Compound  Space group  Case  Theory  Remark  Result  lab value
WMoS4  P-6m2  +1% biaxial strain in the (0001) plane  PBE+D3(BJ)  -  lattice constant a 3.182 Å; lattice constant c 12.06 Å; density 6.404 g/cm³; mean distance to the nearest neighbour 2.410 Å; shortest distance from W to its first shell of neighbours 2.413 Å; longest distance from W to its first shell of neighbours 2.413 Å  -
ordered Ge0.25Si0.75  Cm, #8  +2% uniaxial strain along [001]  DFT-PBE  -  lattice constant a 10.85 Å; lattice constant b 3.898 Å; lattice constant c 13.17 Å; density 2.806 g/cm³; mean distance to the nearest neighbour 2.384 Å; shortest distance from Ge to its first shell of neighbours 2.390 Å  -
Sr2TiMnO6  P4/mmm  -  DFT (LDA)  not the ground state  lattice constant a 3.815 Å; lattice constant c 7.567 Å; density 5.639 g/cm³; mean distance to the nearest neighbour 2.038 Å  -
ZnIn2S4  Fd-3m  +1.6% uniaxial strain along [111]  DFT (LDA)  -  lattice constant a 10.52 Å; density 4.829 g/cm³; mean distance to the nearest neighbour 2.415 Å; shortest distance from S to its first shell of neighbours 2.339 Å; longest distance from S to its first shell of neighbours 2.593 Å; mean transverse strain -0.419 %  ZnIn2S4 (spinel, Fd-3m): density = 4.74 g/cm³ (prepared at 40 kbar and 670 K, quenched); unstrained ZnIn2S4 (Fd-3m): a = 10.622 Å
Ga3GdO6  Cm, #8  -  DFT-PBE  -  lattice constant a 12.90 Å; lattice constant b 3.267 Å; lattice constant c 6.114 Å; density 6.080 g/cm³; mean distance to the nearest neighbour 1.924 Å; β of the conventional cell 101.5 °  -
Fe2GaP  P21, #4  +1.5% biaxial strain in the (001) plane  DFT-PBEsol  -  lattice constant a 4.572 Å; lattice constant b 4.556 Å; lattice constant c 4.451 Å; density 7.623 g/cm³; mean distance to the nearest neighbour 2.245 Å; shortest distance from Ga to its first shell of neighbours 2.378 Å  -
Ba2O6TiZr  P4/mmm, #123  -  DFT-PBEsol  -  lattice constant a 4.106 Å; lattice constant c 8.141 Å; density 6.169 g/cm³; mean distance to the nearest neighbour 2.175 Å; shortest distance from Ti to its first shell of neighbours 1.940 Å; longest distance from Ti to its first shell of neighbours 2.053 Å  -
Cu6GaPb  Pmm2  -  DFT-PBEsol  -  lattice constant a 4.212 Å; lattice constant b 5.593 Å; lattice constant c 4.611 Å; density 10.06 g/cm³; mean distance to the nearest neighbour 2.555 Å; shortest distance from Ga to its first shell of neighbours 2.586 Å  -
KNi4Sn2  I4/mcm, #140  -  DFT-PBE  -  lattice constant a 7.992 Å; lattice constant c 7.670 Å  -
Ba2N2O12Si6Sr  P3, #143  at 3 GPa  DFT (r2SCAN)  -  lattice constant a 7.423 Å; lattice constant c 6.244 Å; density 4.184 g/cm³; mean distance to the nearest neighbour 1.759 Å; shortest distance from Si to its first shell of neighbours 1.582 Å; longest distance from Si to its first shell of neighbours 1.726 Å  -
ordered WS1.75Se0.25  P3m1, #156  +0.8% biaxial strain in the (0001) plane  PBE+D3(BJ)  -  lattice constant a 3.194 Å; lattice constant c 24.38 Å; density 8.007 g/cm³; mean distance to the nearest neighbour 2.424 Å; shortest distance from W to its first shell of neighbours 2.408 Å; longest distance from W to its first shell of neighbours 2.526 Å  -
S3SeSnV  P3m1, #156  -  PBE+D3(BJ)  -  lattice constant a 3.516 Å; lattice constant c 11.51 Å; density 4.645 g/cm³; mean distance to the nearest neighbour 2.500 Å  -
C3GeSn4  P3m1, #156  -2.4% biaxial strain in the (11-20) plane  rev-vdW-DF2  -  lattice constant a 3.663 Å; lattice constant c 12.46 Å; density 6.541 g/cm³; mean distance to the nearest neighbour 2.232 Å; shortest distance from C to its first shell of neighbours 2.177 Å; longest distance from C to its first shell of neighbours 2.248 Å  -
MoPF  P-6m2  -  rev-vdW-DF2  -  lattice constant a 2.844 Å; lattice constant c 12.74 Å; density 5.432 g/cm³; mean distance to the nearest neighbour 2.384 Å  -
Ni2Ta  I4/mmm, #139  at 3 GPa  DFT-PBE  -  lattice constant a 3.157 Å; lattice constant c 7.866 Å; density 12.64 g/cm³; mean distance to the nearest neighbour 2.588 Å; shortest distance from Ni to its first shell of neighbours 2.588 Å; longest distance from Ni to its first shell of neighbours 2.624 Å  Ni2Ta (I4/mmm) at ambient pressure: a = 3.154, c = 7.905 Å (diffraction)
CdSeTe2Zn2  Cm, #8  -  DFT (r2SCAN)  -  lattice constant a 14.33 Å; lattice constant b 4.303 Å; lattice constant c 6.112 Å; density 5.606 g/cm³; mean distance to the nearest neighbour 2.563 Å; β of the conventional cell 114.8 °  -
AsGa4PSb2  Pm, #6  -  DFT-PBE  -  lattice constant a 5.895 Å; lattice constant b 4.187 Å; lattice constant c 8.401 Å; density 5.032 g/cm³; mean distance to the nearest neighbour 2.489 Å; β of the conventional cell 90.04 °  -
K3Nb2O9Ta  P4mm, #99  +2% uniaxial strain along [110]  DFT-PBEsol  -  lattice constant a 4.004 Å; lattice constant c 12.02 Å; density 5.413 g/cm³; mean distance to the nearest neighbour 2.122 Å; shortest distance from Nb to its first shell of neighbours 1.900 Å; longest distance from Nb to its first shell of neighbours 2.104 Å  -
LiNaNb2O6  R3, #146  -  DFT-PBEsol  -  lattice constant a 5.337 Å; lattice constant c 13.81 Å; density 4.559 g/cm³; mean distance to the nearest neighbour 1.957 Å  -
FeMg3Te4  P-4m2, #115  +1.2% biaxial strain in the (110) plane  DFT (LDA)  -  lattice constant a 4.404 Å; lattice constant c 12.55 Å; density 4.361 g/cm³; mean distance to the nearest neighbour 2.676 Å; shortest distance from Te to its first shell of neighbours 2.540 Å; longest distance from Te to its first shell of neighbours 2.777 Å  -
ordered Mg0.5Zn0.5O  P3m1, #156  P3m1 order with 38% unlike pairs  DFT-PBE  -  lattice constant a 3.299 Å; lattice constant c 20.85 Å; density 4.113 g/cm³; mean distance to the nearest neighbour 1.996 Å  -
MnSn2  I4/mcm, #140  -  DFT-PBE  -  lattice constant a 6.619 Å; lattice constant c 5.401 Å; density 8.207 g/cm³; mean distance to the nearest neighbour 2.778 Å; shortest distance from Sn to its first shell of neighbours 2.818 Å; longest distance from Sn to its first shell of neighbours 3.497 Å  a = 6.659, c = 5.447 Å (C16)
B4Co2FeNi  Amm2, #38  -1.2% uniaxial strain along [001]  DFT-PBEsol  -  lattice constant a 6.051 Å; lattice constant b 2.841 Å; lattice constant c 7.102 Å; density 7.498 g/cm³; mean distance to the nearest neighbour 1.933 Å; shortest distance from Fe to its first shell of neighbours 2.032 Å  -
Ga  Cmce, #64  -  DFT-PBEsol  -  lattice constant a 4.525 Å; lattice constant c 4.446 Å; density 6.078 g/cm³; mean distance to the nearest neighbour 2.477 Å  a = 4.523, b = 7.661, c = 4.524 Å (diffraction, on the paper's own axes), density = 5.9 g/cm³ (α)